{"compound": "Co2SeS", "space_group": "P-3m1, #164", "method": "DFT (PBEsol)", "V/N [Å3/atom]": 12.9}
{"compound": "CuAg3Cl8", "space_group": "R-3m, #166", "method": "DFT (PBEsol)", "V/N [Å3/atom]": 20.5}
{"compound": "Ag2Sr", "space_group": "P6/mmm, #191", "method": "HSE03", "V/N [Å3/atom]": 27.6, "measured": "Ag2Sr (Imma): volume 25.57 Å³/atom (diffraction)"}
{"compound": "Ni2PtCo3W2", "space_group": "Pmm2, #25", "system": "-0.75% [001] uniaxial strain", "method": "N12", "V/N [Å3/atom]": 12.0}
{"compound": "BaEu2Cu6Al3", "space_group": "C2/m", "system": "+2.4% biaxial strain in the (010) plane", "method": "PET-OMat-S (machine-learned potential)", "V/N [Å3/atom]": 21.8}
{"compound": "BiAg2LiCl6", "space_group": "R3, #146", "method": "WC", "V/N [Å3/atom]": 23.4}
{"compound": "corundum-type Ta2Mg4O9", "system": "-1.5% (0001) biaxial strain", "method": "DFT (r2SCAN)", "V/N [Å3/atom]": 10.5, "measured": "unstrained Ta2Mg4O9 (P-3c1): volume 10.82 Å³/atom (diffraction)"}
{"compound": "Pb4Au3Ba2As", "space_group": "P-4m2, #115", "method": "DFT (r2SCAN)", "V/N [Å3/atom]": 29.1}
{"compound": "NaCs2SbO4", "space_group": "I-4, #82", "system": "pressurized to 1.5 GPa", "method": "DFT (PBEsol)", "V/N [Å3/atom]": 20.5}
{"compound": "TlRhTaLi", "space_group": "F-43m, #216", "method": "vdW-DF-C09", "V/N [Å3/atom]": 15.9}
{"compound": "SbGaO2Se", "space_group": "P4mm, #99", "system": "+0.75% (001) biaxial strain", "method": "MACE-MPA-0 (machine-learned potential)", "V/N [Å3/atom]": 17.2}
{"compound": "NiFe2W", "space_group": "P4/mmm, #123", "system": "-1.6% (001) biaxial strain", "method": "DFT (LDA)", "remark": "doubtful", "V/N [Å3/atom]": 10.9}
{"compound": "Mg2Zn3S5", "space_group": "Imm2", "method": "hybrid DFT (HSE06)", "V/N [Å3/atom]": 21.0}
{"compound": "perfluoronaphthalene (C10F8)", "system": "+2.4% [010] uniaxial strain", "method": "PET-OMat-S+D3(BJ) (machine-learned potential)", "V/N [Å3/atom]": 13.1, "measured": "unstrained C10F8 (P21/c): volume 11.76 Å³/atom (100 K, diffraction)"}
{"compound": "Cu4AgIr3", "space_group": "Cm, #8", "system": "+0.5% (001) biaxial strain", "method": "DFT (r2SCAN)", "V/N [Å3/atom]": 13.5}
{"compound": "Nb10Si7", "space_group": "P-31m", "method": "hybrid DFT (HSE06)", "V/N [Å3/atom]": 15.8}